First-principles data

WTeO6 (P4/mmm), at 10 GPa / SevenNet-0 (machine-learned potential) / volume: 13.5 Å³/atom
tetragonal Cd2TeS (P4/mmm) / TPSS / volume: 24.6 Å³/atom
hexagonal Mg6AlSn (P-6m2) / DFT-PBE / volume: 21.9 Å³/atom
hexagonal Cu2SeTe (P-6m2), -0.8% uniaxial strain along [0001] / DFT-PBEsol / volume: 18.0 Å³/atom
HfZr3CN3 (R3m), +1% uniaxial strain along [1-100] / DFT-PBEsol / volume: 12.0 Å³/atom
cubic Zr4CN3 (Pm-3m) / PET-OMat-S (machine-learned potential) / volume: 12.4 Å³/atom
rhombohedral Ge7C (R3) / SevenNet-l3i5 (machine-learned potential) / volume: 19.4 Å³/atom
Hg5S2Se2Te (I-4m2) / PBE+D3(BJ) / volume: 29.4 Å³/atom
tetragonal CeBC (I4mm) / DFT-PBEsol / volume: 15.2 Å³/atom
cubic strontium titanium trioxide, +0.8% uniaxial strain along [111] / DFT-PBEsol / volume: 11.9 Å³/atom; vs measured: unstrained SrTiO3 (Pm-3m): volume = 11.91 Å³/atom (diffraction)
hexagonal InAlO3 (P6_3/mmc) / SevenNet-0 (machine-learned potential) / volume: 11.3 Å³/atom
V3Al2N (P4132) / DFT-PBEsol / volume: 11.8 Å³/atom
InYAlN3 (P21) / PET-OMat-S+D3(BJ) (machine-learned potential) / volume: 14.2 Å³/atom
Li3VO4 (Pnma), +1.5% uniaxial strain along [001] / PET-OMAD-S+D3(BJ) (machine-learned potential) / volume: 10.4 Å³/atom; vs measured: unstrained Li3VO4 (Pmn21): volume = 10.65 Å³/atom (diffraction)
tetragonal In2GaP3 (I-4m2) / PBEsol+D3 / volume: 23.2 Å³/atom
cubic GdPd3 (Pm-3m), +0.8% biaxial strain in the (110) plane / DFT-PBEsol / volume: 17.1 Å³/atom; vs measured: unstrained GdPd3 (Pm-3m): volume = 16.98 Å³/atom (diffraction)
HfZr3TiN5 (Cm) / PET-MAD-S 1.6 (machine-learned potential) / volume: 11.6 Å³/atom
monoclinic Ti5SnC6 (C2/m) / DFT-PBE / volume: 10.7 Å³/atom
monoclinic In3AlN4 (Cm), -1.5% biaxial strain in the (001) plane / DFT-PBEsol / volume: 13.9 Å³/atom
monoclinic Na2MnO2 (C2/c) / PBE+U / volume: 14.1 Å³/atom
trigonal titanium(IV) oxide (P3_221) / MACE-MPA-0 (machine-learned potential) / volume: 19.7 Å³/atom; vs measured: TiO2 (P42/mnm): volume = 10.41 Å³/atom (diffraction)
monoclinic Ge4Si (C2/m) / PET-OMAD-S (machine-learned potential) / volume: 22.1 Å³/atom
KScHf2O6 (Amm2) / PET-MAD-S 1.6 (machine-learned potential) / volume: 13.8 Å³/atom
trigonal In6N5P (P3m1), -0.8% biaxial strain in the (0001) plane / DFT-r2SCAN / volume: 16.9 Å³/atom